C3 Nb1 Ta2 in P-3m1, trigonal was studied in MACE-MPA-0 (machine-learned potential), where its cell volume per atom equals 11.3 Å³ per atom.
Ge1 Sn1 in P3m1, trigonal (-1% (0001) biaxial strain) was studied in PET-OMAD-S (machine-learned potential), where its cell volume per atom equals 28.2 Å³ per atom.
Ni1 Pd1 Si2 in Pmm2, orthorhombic (uniaxial strain ∥ [001]: -0.75%) was studied in DFT-PBE (remark: doubtful), where its cell volume per atom equals 13.1 Å³ per atom.
Within DFT-PBEsol, Hf1 O8 Ti1 Zr2 in C222, orthorhombic (C222 chemical order, 50% hetero-pairs) is found to have a cell volume per atom of 13.4 Å³ per atom.
Within DFT-PBEsol, O6 Pb1 Sr2 Ti1 in P4/mmm, tetragonal (at a pressure of 6 GPa) is found to have a cell volume per atom of 13.3 Å³ per atom.
Within PBE+D3(BJ), In2 S1 Se1 in R3m, rhombohedral is found to have a cell volume per atom of 27.8 Å³ per atom.
Within DFT-PBE, WZ InP is found to have a cell volume per atom of 26.3 Å³ per atom. As measured, InP (F-43m) has a volume of 25.03 Å³/atom (diffraction).
Ni1 Pd1 Pt2 Si4 in Pm, monoclinic (-1.5% (010) biaxial strain) was studied in DFT (LDA), where its cell volume per atom equals 13.7 Å³ per atom.
Within PET-OMat-S+D3(BJ) (machine-learned potential), Ga8 S1 Se3 Te4 in P3m1, trigonal is found to have a cell volume per atom of 26.7 Å³ per atom.
Within DFT (LDA), Fe1 O2 Zn1 in P4mm, tetragonal (remark: doubtful) is found to have a cell volume per atom of 9.5 Å³ per atom.
Hf1 Nb1 O8 Zr2 in I-4, tetragonal (uniaxial strain ∥ [001]: -3%) was studied in MACE-MPA-0 (machine-learned potential), where its cell volume per atom equals 11.3 Å³ per atom.
Within DFT-PBE, Ag3 B1 Y1 in Pm-3m, cubic is found to have a cell volume per atom of 18.1 Å³ per atom.